Simulation summary

Formula & Symmetry & System & Method & Result & measured \\
\hline
GaAgMgSe$_3$ & Cm, No. 8 & - & r²SCAN+D3(BJ) & theoretical E$_g$^dir 0.767 eV & - \\
SrCu2O2 & I41/amd & +2% uniaxial strain along [001] & HSE06 & theoretical E$_g$^dir 3.161 eV & unstrained SrCu2O2 (I41/amd): band gap 3.3 eV \\
Mg2Al2Te4Se & P-3m1 & -0.5% uniaxial strain along [1-100] & HSE06+D3 & theoretical E$_g$^dir 1.738 eV; energy relative to the unstrained structure 0.167 meV atom⁻¹; uniaxial tensile stress (negative in compression) -0.326 GPa & - \\
InAl7As5Bi3 & R3m & - & HSE06 & theoretical E$_g$^dir 0.429 eV & - \\
2H-BaNiO3 & P63/mmc & -0.75% biaxial strain in the (10-10) plane & vdW-DF-C09 & theoretical E$_g$^dir 1.039 eV & - \\
15R-SiC & - & +0.8% [11$\bar{2}$0] uniaxial strain & HSE06 & theoretical E$_g$^dir 4.259 eV; energy relative to the unstrained structure 1.007 meV atom⁻¹; uniaxial tensile stress (negative in compression) 3.901 GPa & unstrained SiC (3C, F-43m): smallest direct gap 6.0 eV (298 K) \\
YRbS$_2$ & P6$_3$/mmc, No. 194 & - & LDA & theoretical E$_g$^dir 2.687 eV & - \\
Mg$_7$CdS$_5$Se$_3$ & P3m1, No. 156 & - & HSE06 & theoretical E$_g$^dir 3.335 eV & - \\
AgInSrSe$_3$ & Cmcm, No. 63 & using the SrYAgSe$_3$ cell parameters & HSE12+SOC & theoretical E$_g$^dir 0.903 eV & - \\
RbSeO$_4$ & P$\bar{1}$, No. 2 & using the KSeO$_4$ cell parameters & HISS & theoretical E$_g$^dir 7.254 eV & - \\
ZnCdTe$_2$ & I$\bar{4}$2d, No. 122 & - & vdW-DF-C09 & theoretical E$_g$^dir 0.911 eV & - \\
wurtzite BeTe & - & under biaxial strain of +2.4% in the (0001) plane, other dimensions fixed & SCAN+rVV10 & theoretical E$_g$^dir 2.838 eV & unstrained BeTe (zinc blende, F-43m): smallest direct gap 4.1 eV (300 K, optical reflection) \\